DFT results

According to PBE, Pt₃MnO₈ [C2/m] (under biaxial strain of +0.75% in the (001) plane) has a largest atomic spin magnetic moment of 2.715 Bohr magnetons, a ΔE vs. the undeformed cell of 1.001 meV atom⁻¹ and a half-trace of the in-plane stress tensor (compression negative) of 1.933 GPa. At the MACE-MPA-0 (machine-learned potential) level, CoHfBe₂ [Fm3̄m] (remark: without LO-TO splitting) shows a highest-frequency Γ mode without LO–TO splitting of 510 cm-1. According to MEAM (force field), MnFe2Co [Pmmm] has an isotropic shear modulus μ (Hill approximation) of 72.04 GPa, an isotropic Young's modulus in the Voigt–Reuss–Hill (VRH) scheme of 191.3 GPa, a ν_VRH of 0.328, a longitudinal acoustic velocity (polycrystalline average) of 5.904 km s⁻¹, a transverse sound velocity v_t of the polycrystalline aggregate of 2.987 km s⁻¹ and a Θ_D (elastic) of 440.4 K. According to PBEsol, PbCoMn [F4̄3m] has a formation energy from the elements of 0.9 eV atom⁻¹. At the PBEsol level, half-Heusler TiPtGe [F-43m] (remark: without LO-TO splitting) shows a highest-frequency Γ mode without LO–TO splitting of 249 cm-1. At the PBEsol level, ordered W₀.₅Mo₀.₅O₃ [Cmm2] (+3% strain along [001], no Poisson relaxation) shows a ΔE vs. the undeformed cell of 5.703 meV atom⁻¹ and a longitudinal stress in uniaxial tension (+) or compression (−) of 3.997 GPa. According to r2SCAN, ScInCs₂Br₆ [Fm3̄m] has an isotropic shear modulus μ (Hill approximation) of 6.53 GPa, an isotropic Young's modulus in the Voigt–Reuss–Hill (VRH) scheme of 17.45 GPa, a C11 of 39.28 GPa, a C12 of 6.86 GPa and a C44 of 3.17 GPa. According to PBEsol, Zr₂HfN₃ [C2/m] (C2/m ordering) has a formation energy from the elements of -2.0 eV atom⁻¹. At the LDA level, Sn₅MgO₆ [Pm] (under 7.5 GPa pressure) shows a calculated direct band gap of 0.870 eV. At the BLYP level, AgPt₃ [Pm3̄m] shows an incompressibility of 172 GPa. At the PBE level, Co₃Lu₂Si₅ [C2/c] shows a volume of 14 Å³/atom. According to HSEsol, As₅SbSe₂Te₇ [P3m1] has a calculated band-gap energy of 0.2 eV. According to PBE0@PBE, ordered Ba₀.₅Sr₀.₅ZrO₃ [P4/mmm] has a calculated direct band gap of 6.137 eV. According to r2SCAN, HfGe₂SiO₈ [Pm] has a formation energy from the elements of -2.5 eV atom⁻¹. According to MS2, W₂TaTi [P4/mmm] has an electronic density of states near the Fermi level (within about 0.2 eV) of 1.190 states/eV per atom and an average v_F of 4.907 10⁵ m/s. At the r2SCAN+rVV10 level, Mo3ReS8 [Pmm2] shows a formation energy from the elements of -0.9 eV atom⁻¹. In the lab, MgAgSb (I-4c2) shows a Young's modulus of 55 GPa (polycrystal, nanostructure, indentation). According to PET-OMat-S (machine-learned potential), beta-MgAgSb has an isotropic shear modulus μ (Hill approximation) of 15.81 GPa, an isotropic Young's modulus in the Voigt–Reuss–Hill (VRH) scheme of 43.42 GPa, a C11 of 73.79 GPa, a C12 of 47.80 GPa, a C13 of 44.36 GPa and a C33 of 94.04 GPa. According to MACE-MPA-0+D3(BJ) (machine-learned potential), MgCd3Se4 [Amm2] (+3% uniaxial strain along [100]) has a ΔE vs. the undeformed cell of 2.621 meV atom⁻¹ and a longitudinal stress in uniaxial tension (+) or compression (−) of 0.972 GPa. According to MACE-MPA-0 (machine-learned potential), AlIn₂P₂As [I4̄m2] has an incompressibility of 72 GPa. At the PBEsol level, CsErSe4 [P4/nbm] (remark: not the ground state) shows a volume of 28 Å³/atom. When ZrS2 (P-3m1) is measured, the formation enthalpy is -135.3 kcal/mol (298 K). At the PBE level, ZrS2 [Pca21] (remark: doubtful: it includes the strain energy of another functional's geometry) shows a formation energy from the elements of -1.5 eV atom⁻¹. At the r2SCAN level, WCoP [Pnma] ([010]–[001] shear strain: +3.6%) shows an electronic density of states near the Fermi level (within about 0.4 eV) of 0.558 states/eV per atom, a ΔE vs. the undeformed cell of 6.085 meV atom⁻¹ and a shear stress of 4.476 GPa. At the r2SCAN+rVV10 level, ordered In₀.₅Sc₀.₂₅Al₀.₂₅N [Cm] (uniaxial strain ∥ [100]: +1%) shows a volume of 14 Å³/atom. At the PBE level, LiO₄I [I4₁/a] shows a calculated band-gap energy of 2.0 eV. At the r2SCAN level, ThCu2Sn2 [P4/nmm] (+1% biaxial strain in the (001) plane) shows a volume of 21 Å³/atom. Experimentally, unstrained AlN (P63mc) has an electronic permittivity of 4.6. At the r2SCAN+D3(BJ)-ATM level, wurtzite AlN ([0001]–[11̄00] shear strain: +3.6%) shows a wavenumber of the lowest-lying optical phonon at the Brillouin zone centre (negative if imaginary) of 248.9 cm-1 and a ⟨ε_∞⟩ of 4.197. At the MS2 level, a 2D slab of ordered In₀.₅Ga₀.₅S (uniaxially strained in-plane by +1.5%, normal to a shortest lattice vector) (remark: doubtful) shows a CBM depth below vacuum of 4.1 eV. Experimentally, OsSb2 (Pnnm) has an optical gap of 0.21 eV (at 298 K, by diffuse reflectance). According to TPSS, OsSb2 [Pnnm] has a calculated band-gap energy of 0.3 eV. At the r2SCAN+D4 level, ordered InP₀.₅As₀.₅ [I4̄2d] (uniaxial strain ∥ [001]: +0.5%) shows a calculated band-gap energy of 0.6 eV. According to r2SCAN, ReW₃ [Pm3̄n] (under biaxial strain of -3% in the (001) plane) has an electronic density of states near the Fermi level (within about 0.2 eV) of 0.755 states/eV per atom. According to PBEsol, SnIn₂SiO₇ [Cm] has a volume of 13 Å³/atom. At the r2SCAN+D3(BJ)-ATM level, TiWO₄ [P6̄m2] shows a volume of 11 Å³/atom.